First-principles data

r²SCAN gives trigonal Ta8Ba7O24 (P-3m1) a calculated electronic band gap of 0.00 eV.
r²SCAN+rVV10 predicts that trigonal AgYAsBr (P-3m1) has a calculated electronic band gap of 1.72 eV.
r²SCAN gives cubic Au6NiLi (Fm-3m) a calculated electronic band gap of 0.00 eV.
HSE gives trigonal ZrCaTeO6 (P312) a calculated electronic band gap of 4.56 eV.
HSE gives cubic Al3Ga2LiO8 (P4_332) a calculated electronic band gap of 5.92 eV.
r²SCAN predicts that orthorhombic Cu5NaS3 (Cmcm) has a calculated electronic band gap of 0.15 eV. Experiment gives Cu5NaS3 (P6322) an optical gap of 0.49 eV (hydrothermally synthesised, diffuse reflectance).
r²SCAN predicts that cubic Pd3Se4 (Fd-3m) has a calculated electronic band gap of 0.00 eV.
HSE predicts that Ba2SiTe2S2 (P21/m) has a calculated electronic band gap of 2.29 eV.
HSE predicts that ScNbO4 (C2/m) has a calculated electronic band gap of 4.81 eV. When ScNbO4 (monoclinic wolframite-type, P2/c) is measured, the band gap is 4.8 eV (powder, UV-vis diffuse reflectance).
HSE gives ThSiO4 (I41/a) a calculated electronic band gap of 6.76 eV.
HSE predicts that CaZnHf2O6 (R-3) has a calculated electronic band gap of 6.02 eV.
r²SCANh predicts that monoclinic TcMo7Zn23CuN32 (Cm) has a calculated electronic band gap of 1.91 eV.